Simulation summary

* InScO<sub>3</sub> (Cc), using the ScBiO<sub>3</sub> cell parameters: PBEsol electron effective mass m* 0.35 mₑ
* GeSi<sub>2</sub>O<sub>6</sub> (C2), applied [010]–[100] shear of +4.5%: rigid-ion Morse (force field) (remark: without LO-TO splitting) maximum zone-center phonon frequency (no LO-TO splitting) 1050 cm^-1
* NbTaCN (Pmm2), ε_[010] = +3%, uniaxial: PBE average DOS within approximately ±0.2 eV of the Fermi level 0.567 states/eV per atom, mean carrier speed at the Fermi energy 3.496 10⁵ m/s, total energy per atom referenced to zero strain 13.61 meV atom⁻¹, uniaxial stress σ (positive in tension) 12.60 GPa
* MoWTe<sub>4</sub> (Pmma): rev-vdW-DF2 (remark: doubtful) electron effective mass m* 0.47 mₑ
* AgBP<sub>2</sub>S<sub>6</sub>, 2D slab: PBE lowest optical phonon frequency at Γ (imaginary shown as negative) 39.21 cm^-1
* Ga<sub>2</sub>CuGeN<sub>4</sub> (P-6m2): PBEsol mean atomic volume 11 A^3/atom
* KLaSiS4 (P21/m), -1.5% uniaxial strain along [100], other dimensions held: HSE06@PBE calculated band gap E<sub>g</sub> 3.8 eV
* kappa-carbide AlCo<sub>3</sub>C: PBEsol mean atomic volume 10 A^3/atom
* Hg<sub>2</sub>PCl (R3m): optB88-vdW average DOS within approximately ±0.2 eV of the Fermi level 0.156 states/eV per atom, mean carrier speed at the Fermi energy 3.780 10⁵ m/s
* GeSi<sub>9</sub> (R3m), +3% (0001) biaxial strain, out-of-plane dimension fixed: PBEsol hole effective mass (harmonic mean over directions) 0.203 mₑ
* NaAs (P4/mmm): BLYP average DOS within approximately ±0.2 eV of the Fermi level 0.358 states/eV per atom, mean carrier speed at the Fermi energy 9.912 10⁵ m/s, total-energy difference E − E_P212121 156.2 meV atom⁻¹
* VMnLiO<sub>5</sub> (Pmn2<sub>1</sub>): r²SCAN magnetic moment 0.4 Bohr magnetons per atom
* tetrataenite (FeNi): PBEsol magnetic moment 1.6 Bohr magnetons per atom; vs observed: Fe0.5Ni0.5 (alloy, Fm-3m): saturation moment per atom 1.69 μB (experimental value quoted from Swartzendruber et al.)
* GaBCO, 2D slab, using the AlBCO cell parameters: SevenNet-l3i5 (machine-learned potential) (remark: without LO-TO splitting) maximum zone-center phonon frequency (no LO-TO splitting) 1059 cm^-1
* Ni<sub>2</sub>Mn (I4/mmm): rev-vdW-DF2 (remark: not the ground state; doubtful) maximum site-projected spin moment 0.652 Bohr magnetons
* PtTiSe<sub>4</sub> (C2/m): r²SCAN+rVV10 lattice constant a 13.32 angstrom, unit cell dimension b 3.629 angstrom, cell parameter along the c axis 6.128 angstrom, density 6.929 g/cm3, mean nearest-neighbour distance 2.536 angstrom, angle β between the conventional lattice vectors a and c 115.3 deg
* Zn<sub>3</sub>SeTe<sub>2</sub> (I-4m2), ε_[001] = -1.2%, uniaxial: PBEsol calculated minimum direct energy gap 1.064 eV
* CdMgTe<sub>2</sub> (P3m1), applied [1-100]–[0001] shear of +3%: HSE06@PBE calculated band gap E<sub>g</sub> 1.9 eV
* Cd2ZnSeTe2 (P3m1): PBE bulk modulus 41 GPa
* Ni<sub>5</sub>PdFeMn (P4/mmm), +1.6% (100) biaxial strain, out-of-plane dimension fixed: PBEsol (remark: doubtful) total energy per atom referenced to zero strain 7.839 meV atom⁻¹
* NbSSe (R3m): PBE+D3(BJ) second-order elastic constant C<sub>13</sub> 10.02 GPa, second-order elastic constant C<sub>33</sub> 69.96 GPa, second-order elastic constant C<sub>44</sub> 15.07 GPa, ν<sub>H</sub> 0.250
* Al2NP (P-4m2): LDA average DOS within approximately ±0.2 eV of the Fermi level 0.102 states/eV per atom, G<sub>VRH</sub> 60.95 GPa, polycrystalline Young's modulus (Hill) 158.1 GPa, second-order elastic constant C<sub>11</sub> 203.5 GPa, second-order elastic constant C<sub>12</sub> 83.09 GPa, second-order elastic constant C<sub>13</sub> 106.8 GPa
* YTiSi (P4/nmm): RPBE formation energy per atom -0.7 eV atom⁻¹
* B1 cesium iodide: PBE+D3 calculated band gap E<sub>g</sub> 3.8 eV; vs observed: CsI (Pm-3m): band gap 6.2 eV